DFT results

| compound | space group | system | expt. | functional | remark | result |
|---|---|---|---|---|---|---|
| MgLi | #166 | - | - | GGA-PBEsol | - | average DOS within approximately ±0.4 eV of the Fermi level 0.416 states/eV per atom |
| 1T-chromium ditelluride | - | 2D sheet, 2 ML | - | DFT-LDA | - | average DOS within approximately ±0.2 eV of the Fermi level 0.665 states/eV per atom; degree of spin polarisation around E<sub>F</sub> 54.07 %; maximum local spin moment 2.458 μ_B |
| rutile-type zirconium oxide | - | neutral interstitial oxygen, supercell of 24 atoms | undoped ZrO2 (P21/c): band gap 5.5 eV | HSE06@PBE | - | calculated largest E<sub>g</sub> near the Fermi energy 5.677 eV; calculated energy separation between the highest filled and lowest empty states 5.677 eV |
| HfSnO4 | P21/m | (010) surface, 3.5 Å film | - | GGA-PBEsol | - | average nearest-neighbor distance ⟨d<sub>NN</sub>⟩ 1.983 angstrom; slab thickness d between the centres of the outermost atoms 2.899 angstrom; closest atom–atom distance 1.936 angstrom |
| Cs<sub>5</sub>Sr<sub>2</sub>BiSb<sub>2</sub> | #107 | - | - | GGA-PBEsol | doubtful: the gap is so narrow that the bands may be crossed or inverted | calculated energy band gap 0.08 eV |
| ordered In<sub>0.5</sub>Al<sub>0.5</sub>As<sub>0.5</sub>Sb<sub>0.5</sub>(11-20) | #156 | slab thickness = 8.6 Å | - | GGA-PBEsol | - | surface energy σ 0.51 J/m2 |
| Al2CS | R3m | - | - | PET-MAD-S 1.6 (machine-learned potential) | - | mean atomic volume 15.9 Å3/atom |
| SrAl<sub>2</sub>Si<sub>2</sub> | #164 | neutral interstitial strontium, 45-atom host supercell, chemical potentials taken from the elemental phases | - | r2SCAN meta-GGA | doubtful: it includes the strain energy of another functional's geometry | energy of formation 1.68 eV |